DFT results

Calculations on orthorhombic SiS₂ ([100] axis strained uniaxially by +3%) with PET-MAD-S 1.6+D3(BJ) (machine-learned potential) (remark: without LO-TO splitting) yield an ω_max(Γ) of 627 cm⁻¹. In the lab, unstrained SiS2 (bulk chain structure of edge-sharing tetrahedra, Ibam) shows a highest zone-centre phonon of 630 cm⁻¹ (Raman). Calculations on LuCoPO (space group P4/nmm) ((001) biaxial strain, ε = -1.5%) with PBEsol yield a volume of 13 Å³/atom.